First-principles data

NiO (space group Fm-3m) by RPBE (remark: without LO-TO splitting) → highest-frequency Γ mode without LO–TO splitting 308 cm^-1; vs lab value: highest zone-centre phonon = 399 cm⁻¹ (at room temperature, by infrared reflectivity, on a single crystal)
rhombohedral cadmium(II) chloride (space group R-3m) by PBE+D3 (remark: without LO-TO splitting) → highest-frequency Γ mode without LO–TO splitting 222 cm^-1
skutterudite cobalt triarsenide (space group Im-3) by r2SCAN+rVV10 (remark: without LO-TO splitting) → highest-frequency Γ mode without LO–TO splitting 325 cm^-1
delafossite copper gallium oxide (space group R-3m) by PET-OMat, harmonic, on a structure that the potential relaxed and DFT didn't (remark: without LO-TO splitting) → highest-frequency Γ mode without LO–TO splitting 677 cm^-1; vs lab value: highest zone-centre phonon = 729 cm⁻¹ (rhombohedral delafossite, Raman spectroscopy)
chalcopyrite copper gallium disulfide by PET-MAD, harmonic, on a structure that the potential relaxed and DFT didn't (remark: without LO-TO splitting) → highest-frequency Γ mode without LO–TO splitting 347 cm^-1; vs lab value: highest zone-centre phonon = 372 cm⁻¹ (chalcopyrite, Raman spectroscopy)
Ti2AlC MAX phase by vdW-DF3-opt2 (remark: without LO-TO splitting) → highest-frequency Γ mode without LO–TO splitting 652 cm^-1
rutile zinc difluoride by SCAN (remark: without LO-TO splitting) → highest-frequency Γ mode without LO–TO splitting 516 cm^-1; vs lab value: highest zone-centre phonon = 522 cm⁻¹ (rutile, single crystal, B2g, Raman)
pyrophanite (MnTiO3) (space group R-3) by vdW-DF3-opt2 (remark: without LO-TO splitting) → highest-frequency Γ mode without LO–TO splitting 628 cm^-1; vs lab value: highest zone-centre phonon = 684 cm⁻¹ (ilmenite, ceramic, 300 K, Raman spectroscopy)
Cu2CoSnS4 (space group I-42m) by r2SCAN, harmonic (remark: without LO-TO splitting) → highest-frequency Γ mode without LO–TO splitting 343 cm^-1
zinc blende aluminum nitride by PET-OMAD, harmonic, on a structure that the potential relaxed and DFT didn't (remark: without LO-TO splitting) → highest-frequency Γ mode without LO–TO splitting 647 cm^-1; vs lab value: AlN (F-43m): highest zone-centre phonon = 646 cm⁻¹ (film, infrared spectroscopic ellipsometry)
orthorhombic potassium sulphate (space group Pnma) by HSE06+D3 (remark: without LO-TO splitting) → highest-frequency Γ mode without LO–TO splitting 1205 cm^-1; vs lab value: highest zone-centre phonon = 1146 cm⁻¹ (powder, Raman)
Nb2AlC MAX phase (space group P63/mmc) by AM05 (remark: without LO-TO splitting) → highest-frequency Γ mode without LO–TO splitting 659 cm^-1
hexagonal Ti3GeC2 (space group P63/mmc) by PBEsol, harmonic, on the crystal relaxed again in that (remark: without LO-TO splitting) → highest-frequency Γ mode without LO–TO splitting 679 cm^-1; vs lab value: highest zone-centre phonon = 664 cm⁻¹ (highest Raman-active mode, A1g, Raman spectroscopy)
orthorhombic silver(I) tungstate (space group Pnn2) by revTPSS (remark: without LO-TO splitting) → highest-frequency Γ mode without LO–TO splitting 855 cm^-1; vs lab value: Ag2WO4 (Fd-3m): highest zone-centre phonon = 912 cm⁻¹ (powder, micro-Raman)
rutile stannic oxide by B3LYP (remark: without LO-TO splitting) → highest-frequency Γ mode without LO–TO splitting 748 cm^-1; vs lab value: highest zone-centre phonon = 776 cm⁻¹ (rutile, B2g Raman)
ZnTe (space group F-43m) by vdW-DF3-opt2 (remark: without LO-TO splitting) → highest-frequency Γ mode without LO–TO splitting 175 cm^-1; vs lab value: highest zone-centre phonon = 176.8 cm⁻¹ (inelastic neutron scattering at room temperature)